Crystal & Symmetry & Theory & Remark & Result & measured \\
\hline
HgIn₂Se₄ & I4̄ & BLYP & - & enthalpy of formation -0.44 eV per atom & - \\
PtSe₂ & P3̄m1 & PBE0 & it relaxed far from the starting structure & cell parameter a 3.694 angstrom; unit cell dimension c 6.632 angstrom & a = 3.724, c = 5.062 Å (trigonal, C6) \\
In(OH)3 & R-3 & vdW-DF3-opt2 & - & volume per atom 9.1 Å3/atom & - \\
Zn2P2S6 & C2/m & revPBE+D3 & - & volume per atom 18.6 Å3/atom & - \\
layered perovskite Sr₂RuO₄ & I4/mmm & DFT-PBEsol & - & bulk elastic modulus 152 GPa & - \\
sellaite (MgF₂) & - & BEEF-vdW & - & second-order elastic constant C33 191 GPa; second-order elastic constant C44 52.3 GPa; second-order elastic constant C66 85.0 GPa & C33 201 GPa (single crystal), C44 55.2 GPa (single crystal, 298 K, ultrasonic pulse), C66 97.8 GPa (single crystal, 298 K, ultrasonic pulse) \\
CoPt₃ & Pm3̄m & RPBE & - & volume per atom 15.0 Å3/atom & volume 14.06 Å³/atom (diffraction) \\
BaCrO₄ & Pnma & optB86b-vdW & - & volume per atom 15.2 Å3/atom & volume 15.38 Å³/atom (diffraction) \\
211 MAX phase V₂AlC & - & revPBE+D3 & - & volume per atom 11.3 Å3/atom & - \\
perovskite KMgF₃ & - & optB86b-vdW & - & cell parameter a 4.006 angstrom & a = 3.99 Å (293 K, powder X-ray diffraction) \\
TlTaS₃ & Pnma & HSE06+D3 & - & enthalpy of formation -0.89 eV per atom & - \\
wurtzite ZnS & P63mc & r2SCAN+D3 & - & volume per atom 19.3 Å3/atom & volume 19.81 Å³/atom (diffraction) \\